compound  symmetry  system  method  calculated smallest direct gap [eV]  observed
monoclinic CsHSO4  -  under uniaxial strain of -0.8% in the [100] direction  HSE06@PBE  7.559  -
SrAl2ZrO6  R32  at 12 GPa  PBE0@PBE  6.361  -
tetragonal Pb2HfZrO6  P4/mmm, tetragonal  same cell size and shape as Pb2HfTiO6  HSE  3.391  -
tetragonal BaO  P4/nmm, tetragonal  same cell size and shape as PbO  r²SCAN  3.227  unstrained BaO (NaCl type, Fm-3m): smallest direct gap 3.98 eV (single crystal, 2 K, direct gap at X point)
LiBaBi  P-62m  +2% uniaxial strain along [0001]  HSE06@PBE  1.122  -
tetragonal SrYGaO4  I4mm, tetragonal  -  HSE06@PBE  5.700  -
SrSc2TiO6  R32  -  HSE  3.724  -
Sc2TaVO8  I-4  -1.5% biaxial strain in the (001) plane  PBE0+D3(BJ)-ATM  4.910  -
rhombohedral InGaO3  R3c, rhombohedral  (10-10) biaxial strain, ε∥ = +2%, ε⊥ = 0  HSE06@PBE  3.005  unstrained InGaO3 (β-Ga2O3 type, C2/m): band gap 3.3 eV (approximate)
orthorhombic HGaO2  Pmn21, orthorhombic  same cell size and shape as HInO2  GW (G0W0 from PBE)  2.912  HGaO2 (Pnma): band gap 4.9 eV (nanostructure, UV-vis absorption)
rhombohedral LiInPBr  R3m, rhombohedral  -  HSE06@PBE  2.026  -
cubic KNaSe  F-43m, cubic  -  HSE06@PBE  2.888  -
vacancy-ordered double perovskite Cs2SnCl6  -  biaxial ε∥ = -1%, (001) plane  rSCAN  3.062  unstrained Cs2SnCl6 (vacancy-ordered double perovskite, Fm-3m): band gap 3.9 eV
gamma-Si3N4  Fd-3m, cubic  -  HSE03  4.519  band gap 4.8 eV (cubic spinel, powder, soft X-ray absorption and emission spectroscopy)
monoclinic Sc4InGaN6  C2/m, monoclinic  biaxial ε∥ = -1.5%, (001) plane  GGA-PBE  1.016  -
RbNaSe  Cmcm  -  GGA-PBE  1.233  -
monoclinic LuNbO4  P2/c, monoclinic  -  HSEsol  5.177  -
monoclinic GeHfO4  P21/c, monoclinic  -  HSE06@PBE  4.080  -
trigonal PbZnSeTe  P3m1, trigonal  same cell size and shape as PbCdSeTe  PBE0@PBE  2.430  -
tetragonal In2AlAs3  I-4m2, tetragonal  same cell size and shape as In2AlP3  GGA-PBE  1.033  -
SnSe2  -  nanosheet, under an in-plane biaxial strain of +2%  GGA-PBE  1.098  -
triclinic SiO2  P1, triclinic  biaxial ε∥ = -1.2%, (001) plane  PBE0@PBE  8.336  unstrained SiO2 (P42/mnm): optical gap 8.75 eV (single crystal, 290 K, optical absorption threshold)
tetragonal GeSiO4  I-4, tetragonal  biaxial ε∥ = -1.2%, (110) plane  r²SCAN  5.617  -
ZnSe  -  (001) biaxial strain, ε∥ = +3.6%, ε⊥ = 0  GW (G0W0 from PBEsol)  1.863  unstrained ZnSe (cubic, F-43m): band gap 2.6 eV